Formula	Symmetry	experiment	Theory	Volume [Å³ per atom]
CaN$_2$Si	P2$_1$/c, #14	CaN2Si (Pbca): volume 12.11 Å³/atom (150 K, diffraction)	r²SCAN	12.6
ScTaP2	R3m	-	r²SCAN	17.1
Ga$_2$Pd$_3$Pt$_3$	Pmmm, #47	-	r²SCAN	14.8
Sc2MgPt	P4/mmm	-	r²SCAN	20.2
As$_2$Cu$_4$O$_9$	P$\bar{1}$, #2	volume 12.00 Å³/atom (diffraction)	r2SCAN+U	12.1
B$_6$Ho$_2$Re	Pbam, #55	-	r²SCAN	10.7
CaCu$_2$Sn$_2$Y	P$\bar{3}$m1, #164	-	r²SCAN	22.5
AcCaCl$_6$Na	P$\bar{3}$1c, #163	-	r2SCAN+rVV10	29.4
Ce$_3$N$_6$Pu$_2$Th	C2/m, #12	-	r²SCAN	16.2
Cu$_3$InSe$_4$	I$\bar{4}$2m, #121	-	r²SCAN	22.2
LiMoO$_4$Ti	Cmcm, #63	-	r2SCAN+U	11.6
C18H12CuS12	P-1	volume 12.90 Å³/atom (293 K, diffraction)	r2SCAN+rVV10	12.4
Ca$_2$O$_6$PtPu	C2/m, #12	-	r2SCAN+U	14.1
Cl$_{10}$Cs$_4$OOs$_2$	Pbca, #61	-	r2SCAN+rVV10	29.2
Sc4PdGa2Al	R-3m	-	r²SCAN	18.7
Ca2CuAu	P21/m	-	r²SCAN	24.5
C$_3$Ge$_3$Nb$_2$Ti$_4$	C2/c, #15	-	r²SCAN	13.6
Pr7Pt3	P63mc	-	r²SCAN	29.8
CaFeV(P2O7)2	P1	-	r2SCAN+U	13.1
O$_{12}$Rb$_2$Te$_3$Tm	R$\bar{3}$m, #166	-	r²SCAN	15.8
HO$_6$SrTeV	P2$_1$/c, #14	-	r²SCAN	14.2
KEuHgSb	F-43m	-	r2SCAN+rVV10	31.0
CdCl$_8$Fe$_2$Rb	C2/m, #12	-	r2SCAN+U+rVV10	27.8
Br$_5$LiPbRb$_2$	Cmc2$_1$, #36	-	r2SCAN+rVV10	33.2